Simulation summary

Cs2Rb2Cl3Br in P4mm, no. 99 ((100) biaxial strain, ε = +0.8%) was studied in DFT-PBE, where its static dielectric constant equals 11.3.
2H-copper scandium oxide was studied in hybrid DFT (HSE06), where its computed VBM–CBM gap equals 3.69 eV. Measurements on CuScO2 (3-layer polytype, R-3m) find an optical gap of 3.88 eV (powder, UV-vis absorption spectra).
anatase (titanium dioxide) was studied in GFN1-xTB (tight binding) (remark: doubtful), where its directional harmonic mean hole mass ⟨1/mh*⟩⁻¹ equals 1.195 m₀. When TiO2 (I41/amd) is measured, the hole mass is 0.8 m_e (anatase).
Within r2SCAN+D3(BJ), NbMo2S3Se3 in P3m1, no. 156 ((0001) biaxial strain, ε = +1.5%) is found to have an electronic density of states near the Fermi level (within about 0.2 eV) of 0.288 states/eV per atom, a total energy per atom referenced to zero strain of 6.292 meV atom⁻¹ and an average in-plane stress (σxx + σyy)/2 (tensile > 0) of 3.587 GPa.
YScGaN3 in P3m1 (on the lattice of YScInN3) was studied in PW91, where its directional harmonic mean hole mass ⟨1/mh*⟩⁻¹ equals 0.610 m₀.
Sn2CdO3 in Cmm2 was studied in PBE+D3(BJ), where its density equals 6.543 g/cm^3, its avg. NN distance rNN equals 2.195 angstrom, its lattice parameter along the a axis equals 5.436 angstrom, its lattice parameter c equals 4.549 angstrom and its mean distance between the cadmium site and the 4 closest atoms equals 2.255 angstrom.
Within DFT (r2SCAN), cubic double perovskite Sr2MnMoO6 is found to have a magnetization M of 0.40 Bohr magnetons per atom.
ZrTa2NbN4 in Cmmm, no. 65 (under 4.5 GPa pressure) was studied in DFT (r2SCAN), where its atomic volume equals 10.8 Å³ per atom.